Compound  Symmetry  System  Method  Remark  Result  experiment
rock-salt titanium(IV) carbide  Fm-3m  -  optB88-vdW  -  atomic volume 10.2 Å3/atom  volume 10.13 Å³/atom (diffraction)
Pd3O8  R-3  on the lattice of Ni3O8  r2SCAN meta-GGA  -  calculated energy band gap 0.00 eV  -
Na5AuAs2  R-3m  -  HSE06 hybrid DFT  -  calculated minimum direct band gap 1.382 eV; harmonic average of the effective mass of holes over crystal directions 0.474 m0  -
chalcopyrite ZnGeAs2  I-42d  +2% biaxial strain in the (100) plane  HSE06 hybrid DFT  -  lattice parameter c 11.43 Å; ρ_calc 5.149 g/cm^3; mean nearest-neighbor separation 2.463 Å; smallest first-neighbour distance of arsenic 2.454 Å; longest center-to-vertex distance in the As coordination polyhedron 2.486 Å; strain perpendicular to the (100) plane -1.787 %  unstrained ZnGeAs2 (I-42d): a = 5.67, c = 11.15 Å; unstrained ZnGeAs2 (chalcopyrite, I-42d): density 5.32 g/cm³
V5CuFe4  P4/mmm  -  r2SCAN meta-GGA  doubtful: it relaxed to a cell whose proportions differ from the given one's by over 8%  elastic constant C13 70.10 GPa; elastic constant C33 196.2 GPa; elastic constant C44 101.4 GPa; max. atomic spin moment ms 2.570 μ_B; M_orb for the most magnetic atomic species 0.042 μ_B; Poisson's ratio from the Hill-averaged bulk and shear moduli 0.194  -
L12 Fe3Ga  Pm-3m  -0.75% uniaxial strain along [111]  DFT-LDA  -  near-Fermi-level density of states (DOS, window half-width ≈ 0.2 eV) 0.781 states/eV per atom; mean Fermi velocity ⟨vF⟩ 2.591 10⁵ m/s; spin polarization ratio near the Fermi energy 6.65 %; max. atomic spin moment ms 2.172 μ_B; total energy per atom referenced to zero strain 0.719 meV per atom; uniaxial stress (+ tensile, − compressive) -2.607 GPa  unstrained Fe3Ga (Fm-3m): ordered moment 2.18 μB (for Fe, 298 K, site D)
MgZrZn  P4/nmm  on the lattice of MgZrAg  r2SCAN meta-GGA  -  mean nearest-neighbor separation 2.878 Å; Zn-site bond length averaged over the 12 nearest neighbours 3.037 Å  -
Mn5P3  I4/mcm  -  PBEsol+DMFT  -  largest persistent d-electron local moment in the paramagnet 2.426 μ_B; maximum equal-time d-shell moment 2.933 μ_B  -
Pd6Co  C2/m  -  r2SCAN meta-GGA  -  ρ_calc 11.37 g/cm^3; mean nearest-neighbor separation 2.699 Å; lattice constant a 8.672 Å; unit-cell parameter b 3.877 Å; lattice parameter c 6.123 Å; conventional unit cell angle β 98.17 deg  -
As3SeS2Cl3  P1  P1 order with 53% unlike pairs  HSE06+D3(BJ)  -  average electron effective mass 0.44 m0  -
Al2Ga2N2PAs  Pm  -  TPSS  doubtful: it includes the strain energy of another functional's geometry  relative energy vs. Cm ordering 0.952 meV per atom  -
Cd5Zn2Te7  R3m  -  MACE-MPA-0 (machine-learned potential)  -  elastic constant C44 11.18 GPa; Poisson's ratio from the Hill-averaged bulk and shear moduli 0.337; longitudinal sound speed in the polycrystalline material 3.158 km/s; polycrystalline shear wave velocity 1.567 km/s; Debye temperature from elastic wave velocities 160.4 K  -
Cd3Al2P4  C2/c  -  rMS-RPBEl  -  enthalpy of formation -0.20 eV per atom  -
Ni4CoCu3O8  R-3m  on the lattice of Pd4CoCu3O8  DFT (PBEsol)  -  near-Fermi-level density of states (DOS, window half-width ≈ 0.4 eV) 1.103 states/eV per atom; spin polarization ratio near the Fermi energy -12.18 %; max. atomic spin moment ms 0.364 μ_B  -
h-ZrRuP  P-62m  +0.5% biaxial strain in the (11-20) plane  LAK  doubtful: the average over energy may be far from the value at the Fermi level itself, and can even change the other way  near-Fermi-level density of states (DOS, window half-width ≈ 0.2 eV) 0.591 states/eV per atom  -
Pb2CN2Cl2  C2/m  -  DFT (PBEsol)  -  Pb-site bond length averaged over the 3 nearest neighbours 2.579 Å  -
CrCoPt2  P4/mmm  +3% biaxial strain in the (001) plane  HSE12s  doubtful: it relaxed to a cell whose proportions differ from the given one's by over 8%  atomic volume 15.0 Å3/atom  unstrained CrCoPt2 (P4/mmm): volume 13.66 Å³/atom (diffraction)
In2Se3S2  Cm  -  DFT (PBEsol)  without LO-TO splitting  ω_max(Γ) 313 cm⁻¹  -
NaSrSb  P6_3/mmc  -0.5% uniaxial strain along [1-100]  DFT-LDA  -  total energy per atom referenced to zero strain 0.041 meV per atom; uniaxial stress (+ tensile, − compressive) -0.089 GPa  -
Mn5CuGe2  Amm2  -1% uniaxial strain along [010]  PBEsol+DMFT  -  largest persistent d-electron local moment in the paramagnet 3.161 μ_B; maximum equal-time d-shell moment 3.410 μ_B  -
In2GeS  Cm  -  r2SCAN meta-GGA  -  near-Fermi-level density of states (DOS, window half-width ≈ 0.4 eV) 0.176 states/eV per atom; relative energy vs. I-42d ordering 77.95 meV per atom  -
Sr2TeSe2  I4/mmm  at 4 GPa  r2SCAN meta-GGA  -  harmonic average of the effective mass of holes over crystal directions 0.506 m0  -
TiRh  P4/mmm  -1.5% uniaxial strain along [001]  rSCAN  -  mean Fermi velocity ⟨vF⟩ 3.465 10⁵ m/s  -
VCo2Pt  P4/mmm  -  DFT (PBEsol)  without LO-TO splitting  ω_max(Γ) 249 cm⁻¹  -
V3Zn2  I4/mmm  -  BLYP  doubtful: it includes the strain energy of another functional's geometry  enthalpy of formation 0.04 eV per atom  -
Al2B4NAs5  Cm  -  rSCAN  doubtful: it includes the strain energy of another functional's geometry  enthalpy of formation -0.11 eV per atom  -
Al3Mo2Cu  P4/mmm  -1% biaxial strain in the (001) plane  r2SCAN meta-GGA  -  strain perpendicular to the (001) plane 0.725 %  -
Ti3GaN  Cmcm  -  MACE-MPA-0 (machine-learned potential)  -  G_VRH 84.92 GPa; Young's modulus (Voigt–Reuss–Hill average) 213.2 GPa; Poisson's ratio from the Hill-averaged bulk and shear moduli 0.255; longitudinal sound speed in the polycrystalline material 6.874 km/s; polycrystalline shear wave velocity 3.941 km/s; Debye temperature from elastic wave velocities 543.3 K  -
Ca2PdAu3In2  P3m1  -  r2SCAN meta-GGA  -  bulk modulus B 78 GPa  -
Li5AsO5  C2/m  -  DFT-LDA  -  calculated energy band gap 2.45 eV  -
TmAuGe  P6_3mc  -  HISS  -  magnetic moment 0.67 μ_B/atom  -
AuZn5  Amm2  -  TPSS  doubtful: it includes the strain energy of another functional's geometry  enthalpy of formation -0.09 eV per atom  -